Computed values

r²SCAN gives VNi2Rh in I4/mmm, #139 a largest site-resolved magnetic moment of 0.30 Bohr magnetons, a magnetisation μ0M of 0.09 T and a magnitude of the spin polarization at the Fermi level of 53 %.
r²SCAN+U gives Li3Co2(PO4)(P2O7) in P1, #1 a ρ_calc of 2.95 g/cc and a signed distance to the hull of all other phases (positive above) of 34 meV atom⁻¹.
r²SCAN gives BaHf2NbN5 in Immm, #71 a ρ_calc of 8.96 g/cc and a cohesive energy of 6.43 eV atom⁻¹.
HSEsol predicts that Cs3RbBr4 in Im-3m, #229 has a net magnetic moment μ of 0.00 μB/atom.
HSE06 gives BeF2 in C2/c, #15 a computed bandgap energy of 10.94 eV.
r²SCAN+rVV10 gives 2H-BaMnO3 in P63/mmc a net magnetic moment μ of 0.00 μB/atom.
When YMnGe (Pnma) is measured, the volume is 19.69 Å³/atom (diffraction). r²SCAN predicts that YMnGe in P4/nmm has a mean atomic volume of 20.0 Å³/atom.
HSE06 predicts that MgP4 in P2_1/c, #14 has a computed bandgap energy of 1.74 eV.
r²SCAN predicts that Li8Ni2Rh5B4 in Amm2, #38 has an E_f of -0.34 eV atom⁻¹.
r²SCAN predicts that LiIrSi in Fdd2, #43 has a net magnetic moment μ of 0.00 μB/atom.
HSE06 predicts that NaLuO2 in R-3m, #166 has a computed minimum direct band gap of 5.58 eV.
r²SCAN+rVV10 gives AgTcCl6 in R-3, #148 a largest site-resolved magnetic moment of 1.62 Bohr magnetons, a magnetisation μ0M of 0.13 T, a magnitude of the spin polarization at the Fermi level of 100 % and an energetic preference for ferromagnetism over the lowest-lying alternative ordering of 12 meV per magnetic atom.
r²SCAN+rVV10 gives NaCaSb in Pnma a mean atomic volume of 28.7 Å³/atom.
r²SCAN+rVV10 gives RbScSnO4 in Pmn21 a B0 of 75 GPa.
PBEsol gives MnCoNiGe in F-43m, #216 an E_f of -0.18 eV atom⁻¹.
r²SCAN gives CuScTe2 in C2/m, #12 an E_f of -0.92 eV atom⁻¹.